Computed values

Co6Pd2Sn3Sb (cobalt palladium tin antimonide) [Pmm2, #25]
functional: MACE-MPA-0 (machine-learned potential)
volume: 16.4 Å^3/atom

La-Ag-Au-Ga compound LaAgAuGa2 [P4/nmm, #129]
functional: SevenNet-0 (machine-learned potential)
volume: 21.7 Å^3/atom

ZrTi2Pt3Si3 (zirconium titanium platinum silicide) [P3m1, #156]
functional: vdW-DF-C09
average electron effective mass: 0.46 m_e

Ba2CoZnO2S2 [P3m1, #156], +3.6% (0001) biaxial strain
functional: PBEsol+SOC
magnetic moment: 0.37 μB per atom

La2Au4Zn2AlGa [C222, #21]
functional: GAM
remark: doubtful: the k-mesh, or the interpolation on it, may be too coarse
D(E) averaged from about 0.2 eV below to about 0.2 eV above E_F: 0.721 states/eV per atom

Nb2CSe2 [P-3m1]
functional: optB88-vdW
formation energy per atom: -0.86 eV atom⁻¹

Ni-Au-Cu-In compound NiAuCu2In8 [I4/mmm, #139]
functional: DFT (PBEsol)
remark: without LO-TO splitting
highest Γ-point phonon frequency: 191 1/cm

Mg-Pd-Cu compound Mg4PdCu2 [R-3m, #166]
functional: HSE06 hybrid DFT
volume: 17.6 Å^3/atom

Sc3CoAg2 [P4/mmm]
functional: r2SCAN meta-GGA
D(E) averaged from about 0.2 eV below to about 0.2 eV above E_F: 0.600 states/eV per atom
spin polarization P close to the Fermi level: 14.10 %
maximum spin magnetic moment on a single atom: 1.295 Bohr magnetons

Sn2H2Cl4 [P21/c]
functional: rVV10
formation energy per atom: -0.62 eV atom⁻¹

HfCuGeSi [P4/nmm, #129]
functional: r2SCAN meta-GGA
volume: 15.6 Å^3/atom

antifluorite lithium sulfide [Fm-3m, #225]
functional: r2SCAN meta-GGA
ν (Hill average): 0.174
aggregate compressional wave velocity V_P: 7.312 km/s
speed of sound (shear waves, polycrystal): 4.592 km/s
elastic-constant Debye temperature T_D: 602.6 K

C14H24CoN2O15As4 [C2/c, #15]
functional: HSE06 hybrid DFT
remark: doubtful: the run may have ended in a false, metastable or unconverged electronic or spin state
magnetic moment: 0.02 μB per atom

Pb4HgSeTe4 [I4/mmm, #139]
functional: SevenNet-l3i5 (machine-learned potential)
Voigt–Reuss–Hill shear modulus: 17.84 GPa
Hill Young's modulus E_H: 44.32 GPa
elastic stiffness coefficient c11: 55.23 GPa
elastic stiffness coefficient c12: 32.92 GPa
elastic stiffness coefficient c13: 0.59 GPa
elastic stiffness coefficient c33: 79.45 GPa

C2H6Hg2O6S2 [C2/c]
functional: MS0
average electron effective mass: 0.65 m_e

Ba-Zn-Sn compound Ba2ZnSn [Imm2, #44]
functional: HSE12s+SOC
Fermi velocity averaged over the Fermi surface: 2.783 10⁵ m/s

Y-Rh-Al compound YRh2Al2 [I4/mmm, #139], constrained to the YCo2Al2 lattice
functional: mBEEF
D(E) averaged from about 0.2 eV below to about 0.2 eV above E_F: 0.484 states/eV per atom

ordered Tl2Se2.5Te0.5 [I4/m, #87]
functional: DFT (PBEsol)
volume: 26.7 Å^3/atom

C7H4BrNS [P2_1, #4], at 4.5 GPa
functional: r2SCAN+D3(BJ)
volume: 10.2 Å^3/atom

La2FeRhGe4 (lanthanum iron rhodium germanide) [Amm2, #38]
functional: vdW-DF2
remark: doubtful: it includes the strain energy of another functional's geometry
formation energy per atom: -0.40 eV atom⁻¹

Np-Al-Ga compound NpAlGa [P6/mmm, #191], +3.6% (0001) biaxial strain
functional: HISS
calculated VBM–CBM gap: 0.00 eV

TaMoN2 (tantalum molybdenum nitride) [P-3m1, #164]
functional: r2SCAN meta-GGA
D(E) averaged from about 0.4 eV below to about 0.4 eV above E_F: 0.361 states/eV per atom

Ta-Co compound Ta2Co [I4/mcm, #140], [110] axis strained uniaxially by -1.5%
functional: PET-OMAD-S (machine-learned potential)
volume: 15.0 Å^3/atom
measured: unstrained Ta2Co (I4/mcm): volume = 15.49 Å³/atom (diffraction)

La2Te2S [R-3m, #166]
functional: optB88-vdW
remark: doubtful: it includes the strain energy of another functional's geometry
formation energy per atom: -1.73 eV atom⁻¹

Ba-Ir-Au compound Ba2IrAu [R3m, #160]
functional: HSE06 hybrid DFT
D(E) averaged from about 0.2 eV below to about 0.2 eV above E_F: 0.510 states/eV per atom
Fermi velocity averaged over the Fermi surface: 3.094 10⁵ m/s

Ir-Rh-Ni-Ag compound IrRhNiAg [Cmm2, #35]
functional: PET-OMat-S (machine-learned potential)
formation energy per atom: 0.28 eV atom⁻¹

chalcopyrite CuAlSe2 [I-42d], -1.5% biaxial strain in the (100) plane
functional: HSE06 hybrid DFT
average electron effective mass: 0.16 m_e

θ-alumina, +3.6% strain along the [100] axis, no transverse cell relaxation
functional: BEEF-vdW
reciprocal of the direction-averaged inverse hole effective mass: 4.687 m_e
ΔE vs. the undeformed cell: 9.522 meV/atom
axial stress under uniaxial loading (tensile positive): 8.911 GPa

α-tellurium dioxide
functional: HSE06 hybrid DFT
volume: 15.1 Å^3/atom
measured: volume = 14.70 Å³/atom (diffraction)

Nb2NiAs [P21/m]
functional: r2SCAN meta-GGA
length of lattice vector a: 5.117 Å
cell length b: 3.608 Å
c-axis lattice parameter: 7.083 Å
density: 8.627 g cm⁻³
avg. NN distance r_NN: 2.451 Å
β (conventional cell): 109.9 °

GaSeTe [P1, #1]
functional: r2SCAN meta-GGA
reciprocal of the direction-averaged inverse hole effective mass: 0.354 m_e
Voigt–Reuss–Hill shear modulus: 16.89 GPa
Hill Young's modulus E_H: 41.70 GPa
ν (Hill average): 0.234
aggregate compressional wave velocity V_P: 2.991 km/s

HfNbSe2Te2 [P3m1, #156]
functional: HISS
D(E) averaged from about 0.2 eV below to about 0.2 eV above E_F: 0.407 states/eV per atom